SiC in P-6m2, (11-20) surface, 7.7 Å film | PBEsol (remark: doubtful: it includes the strain energy of another functional's geometry) | surface energy 1.99 J m-2 [lab value: SiC (hexagonal, P63mc): mean surface energy 3 J/m²]
C₂SiSn in P3m1, neutral H interstitial, 32-atom supercell, referenced to the pure elements | optB86b-vdW (remark: doubtful: it includes the strain energy of another functional's geometry) | formation energy 2.28 eV
Hg₂K in Imma, neutral Hg interstitial, 24-atom supercell, K-rich conditions | PET-OMat-S (machine-learned potential) | formation energy 0.84 eV
CoPd in Pmmm, (110) surface, 8.5 Å film | PBEsol | net magnetization 1.08 μB per atom
vanadium(III) nitride in F-43m, (1 1 0)-oriented surface, t_film = 4.6 Å | PBEsol (remark: doubtful: it includes the strain energy of another functional's geometry) | surface energy 1.78 J m-2
Ga₂La in Imma, (0 0 1)-oriented surface, t_film = 4.2 Å | r²SCAN+D3(BJ) | density of states within about 0.2 eV of the Fermi energy 0.957 states/eV per atom
As₂GaIn₄P₃ in Cm, neutral P interstitial, 30-atom host supercell | PBEsol | displacement d_max of the most displaced host atom 0.927 Å
GaAl2 in C2/c, (001) surface, 9.2 Å film | PBEsol (remark: doubtful) | density of states within about 0.2 eV of the Fermi energy 0.516 states/eV per atom
As₅Ga₆P in P3m1, neutral missing As atom (site 5 of 5), 36-atom supercell, referenced to the pure elements | SevenNet-l3i5+D3(BJ) (machine-learned potential) | formation energy 2.60 eV
N₂TaW in P-6m2, C substitutional on N, 1 out of 18 | PBEsol | energy of substitution 0.12 eV
PbSb₂Sn in R3m, (11-20)-oriented surface, t_film = 6.2 Å | LDA | surface energy 0.42 J m-2
CoPdSi₂ in P2₁, (1 0 0)-oriented surface, t_film = 13.9 Å | r²SCAN | work function φ 4.71 eV
L12 Au₃Pd, (1 1 1)-oriented surface, t_film = 9.5 Å | PBE | average nearest-neighbour interatomic distance 2.868 Å | extent of the slab's atomic coordinates along the surface normal 7.120 Å | shortest interatomic distance 2.853 Å
C₃Ta₂V in Immm | PBEsol | volume per atom 10.4 A^3/atom
N₈Si₃Zr₃ in C2 | GLLB-SC | effective mass of electrons 0.79 mₑ
caesium hexafluoroaluminate in Fm-3m, O substitutional on F, 1 out of 24 | PBE | energy of substitution 4.19 eV
CGe₂Si₃ in Cm, neutral missing Si atom (next to 1 C), 30-atom supercell, referenced to the pure elements | PBEsol | formation energy 2.00 eV
TeSe in P4/mmm | PBEsol | volume per atom 26.2 A^3/atom
NiAl in R-3m, (11-20) surface, 5.4 Å film | LDA | surface energy 2.05 J m-2
CoO₂Pt delafossite | LDA+U (remark: doubtful) | density of states within about 0.2 eV of the Fermi energy 0.138 states/eV per atom
Mg₃STe₂ in P3m1, (11-20)-oriented surface, t_film = 6.5 Å | HSE06@PBE | calculated energy band gap 3.18 eV
CrNiTe₂ in Imm2, (0 1 0)-oriented surface, t_film = 5.7 Å | PBEsol (remark: doubtful: it includes the strain energy of another functional's geometry) | surface energy 1.10 J m-2
hexagonal dilithium peroxide in P6₃/mmc, P substitutional on O, 1 out of 16 | PBE | net spin magnetization integrated over the cell 1 μ_B | max. atomic spin moment m_s 0.288 μ_B
B₆Mo₅ in Cmmm | PBEsol | density of states within about 0.4 eV of the Fermi energy 0.398 states/eV per atom
N₄Nb₃Ta in P-6m2, W substitutional on Ta, 1 out of 4 | LAK (remark: doubtful: it includes the strain energy of another functional's geometry) | energy of substitution 1.66 eV
hafnium titanate in P2₁/m | RPBE | heat of formation -3.11 eV per atom [lab value: HfTiO4 (orthorhombic alpha-PbO2 type, disordered, Pbcn): formation enthalpy -2034 kJ/mol (powder, 298 K, oxide-melt solution calorimetry with tabulated oxide enthalpies)]
L12 Ni₃Pt in Pm-3m, (1 1 1)-oriented surface, t_film = 4.2 Å | PBEsol | average nearest-neighbour interatomic distance 2.476 Å | extent of the slab's atomic coordinates along the surface normal 2.072 Å | shortest interatomic distance 2.458 Å
barium ferroniobate in P4/mmm | r²SCAN+rVV10 (remark: not the ground state) | density of states within about 0.4 eV of the Fermi energy 0.114 states/eV per atom | spin polarisation near the Fermi level -36.71 % | max. atomic spin moment m_s 3.770 μ_B
TiO2, (110) film, about 12 Å thick | PBEsol | a 5.331 Å | unit-cell edge length b 9.552 Å | average nearest-neighbour interatomic distance 1.864 Å | thickness excluding van der Waals radii 10.96 Å
orthorhombic nickel monogermanide, (1 0 0)-oriented surface, t_film = 10.8 Å | PBE | work function φ 4.62 eV
C₂HfTi in R-3m, (10-10)-oriented surface, t_film = 5.5 Å | PBEsol | average nearest-neighbour interatomic distance 2.037 Å | extent of the slab's atomic coordinates along the surface normal 4.295 Å | shortest interatomic distance 1.964 Å
GeMoSi₅W₂ in Cm | PET-MAD-S 1.6 (machine-learned potential) | shear modulus (VRH average) 165.4 GPa | isotropic Young's modulus in the Voigt–Reuss–Hill (VRH) scheme 385.5 GPa | Poisson's ratio ν_H in the Hill approximation 0.165 | longitudinal sound speed in the polycrystalline material 6.702 km/s | shear sound speed (polycrystalline) 4.243 km/s | Debye temperature (elastic) 582.3 K